Within r²SCAN, Na6GaNb3Si6O24 (P1) is found to have a volume of 12.6 Å³/atom.

Within HSE06, TlAc₃O₆ (Cmc2₁, #36) is found to have a calculated band gap of 3.08 eV.

Zn₂SiSe₄ (I-4, #82) (temperature: 600, bands: hse06, carriers: holes, doping: 19) was studied in AMSET without the carriers' screening of phonons (r2SCAN's bands fitted to HSE06's, with spin-orbit coupling), where its mobility of holes at 600 K by AMSET equals 12 cm²/(V s), its mobility of holes at 600 K by AMSET along the second-best axis equals 13 cm²/(V s), its share of polar phonons in the pure crystal's scattering of holes at 600 K equals 94 %, its rate at which polar phonons scatter holes in the pure crystal at 600 K equals 161.0 per ps, its mobility with 10¹⁹ holes per cm³ at 600 K by AMSET equals 10 cm²/(V s) and its conductivity with 10¹⁹ holes per cm³ at 600 K by AMSET equals 16 S/cm.

ZrBr (R-3m, #166) was studied in r2SCAN+D4, where its volume equals 25.5 Å³/atom. When ZrBr (R-3m) is measured, the volume is 24.86 Å³/atom (diffraction).